Computed values

crystal & space group & system & method & result & observed \\
\hline
SrRu₂GeP & I4mm, no. 107 & Ca_Sr, with 20% calcium & r2SCAN+D3(BJ)-ATM & density of states within about 0.4 eV of the Fermi level 0.430 states/eV per atom & - \\
Ca₂RhAl₃ & R-3m, no. 166 & V_Rh⁰, supercell of 24 atoms & r2SCAN+SOC & density of states within about 0.4 eV of the Fermi level 0.481 states/eV per atom & - \\
MnIr₃Al₂ & P-3m1, no. 164 & Ge_Al, 1-in-12 replacement & PBEsol & density of states within about 0.4 eV of the Fermi level 0.333 states/eV per atom; spin polarisation near the Fermi level 72.27 %; largest spin moment on one atom 3.476 μB & - \\
MgZr2N3 & Pnma & Co substituting for Mg, 1 in 8 & HSE06 & density of states within about 0.4 eV of the Fermi level 0.141 states/eV per atom; spin polarisation near the Fermi level -1.53 %; net spin moment of the cell 2.275 μB; largest spin moment on one atom 2.130 μB & - \\
D022 TaPd₃ & I4/mmm, no. 139 & Fe_Pd (site 1 of 2), 1-in-27 replacement & BEEF-vdW & density of states within about 0.4 eV of the Fermi level 0.443 states/eV per atom; spin polarisation near the Fermi level -12.48 %; net spin moment of the cell 1.828 μB; largest spin moment on one atom 2.067 μB & - \\
GaBPSb & Cm, no. 8 & Sn_Sb (site 3 of 3), 1-in-6 replacement & r2SCAN+SOC & density of states within about 0.4 eV of the Fermi level 0.093 states/eV per atom & - \\
Hf3ZrC4 & P4/mmm & - & r²SCAN & density of states within about 0.4 eV of the Fermi level 0.126 states/eV per atom & - \\
Y2CoPdC & P4/mmm & - & HSE06 & density of states within about 0.4 eV of the Fermi level 0.352 states/eV per atom & - \\
Sc₂Pt₅Ge & Pbam, no. 55 & - & r2SCAN+D3(BJ) & density of states within about 0.4 eV of the Fermi level 0.539 states/eV per atom & - \\
Hf₄Ni₃P₈ & P-4m2, no. 115 & Zr_Hf (10-fold site), with 12.5% zirconium & r²SCAN & density of states within about 0.4 eV of the Fermi level 0.394 states/eV per atom & - \\
Fe₂B & I4/mcm, no. 140 & - & r2SCAN-L & density of states within about 0.4 eV of the Fermi level 0.659 states/eV per atom; spin polarisation near the Fermi level -19.62 %; largest spin moment on one atom 2.017 μB & ordered moment 1.9 μB (tetragonal CuAl2-type, for Fe) \\
WMoSi₂ & P4mm, no. 99 & - & r²SCAN & density of states within about 0.4 eV of the Fermi level 0.306 states/eV per atom & - \\
Hf2Nb2TiC5 & R3m & - & HSE06 & density of states within about 0.4 eV of the Fermi level 0.232 states/eV per atom & - \\
MnFe₃Al₂B₄ & Cm, no. 8 & - & r²SCAN & density of states within about 0.4 eV of the Fermi level 0.341 states/eV per atom; spin polarisation near the Fermi level 27.95 %; largest spin moment on one atom 1.426 μB; energy of mixing from Mn2AlB2 and Fe2AlB2 in the Cmmm structure 7.769 meV/atom & - \\
BaLaSi2 & P21/m & Hf substituting for Ba, 1 in 8 & r²SCAN & density of states within about 0.4 eV of the Fermi level 0.633 states/eV per atom & - \\
Mg5Zn4Al4 & P-1 & neutral Al-on-Zn antisite, 26-atom cell & SOGGA & density of states within about 0.4 eV of the Fermi level 0.405 states/eV per atom & - \\